Ag4Zn2InGa (space group Cmmm)
functional: PET-MAD-S 1.6 (machine-learned potential)
volume: 17.1 Å^3/atom

α-AgGaO2 (space group R-3m), +1% uniaxial strain along [11-20]
functional: PBEsol
volume: 12.0 Å^3/atom
measured: unstrained AgGaO2 (Pna21): volume = 13.59 Å³/atom (293 K, diffraction)

TaOsFeZn (space group Imm2, #44)
functional: HSE06
remark: doubtful
volume: 14.8 Å^3/atom

silver aluminum selenide (AgAlSe2) (space group P-4m2, #115)
functional: PBEsol+D3(BJ)
volume: 23.4 Å^3/atom
measured: AgAlSe2 (I-42d): volume = 23.83 Å³/atom (diffraction)

HfTiGe4 (space group Amm2)
functional: HISS+SOC
volume: 16.6 Å^3/atom

K2Li4AsSb (space group Pmm2, #25)
functional: r2SCAN+SOC
volume: 25.4 Å^3/atom

cadmium silicon phosphide (CdSiP2) (space group Pna21, #33)
functional: HSE06
volume: 21.3 Å^3/atom

T′-phase lanthanum cuprate
functional: vdW-DF2
volume: 15.7 Å^3/atom
measured: La2CuO4 (Cmce): volume = 13.58 Å³/atom (diffraction)